Compound & Space group & Method & Atomic volume [Å3/atom] & expt. \\
\hline
BaCu2Al & R-3m & MS0 & 22.7 & - \\
ZrRh3 & R-3m & PET-OMat-S (machine-learned potential) & 15.4 & ZrRh3 (Pm-3m): volume = 15.06 Å³/atom (diffraction) \\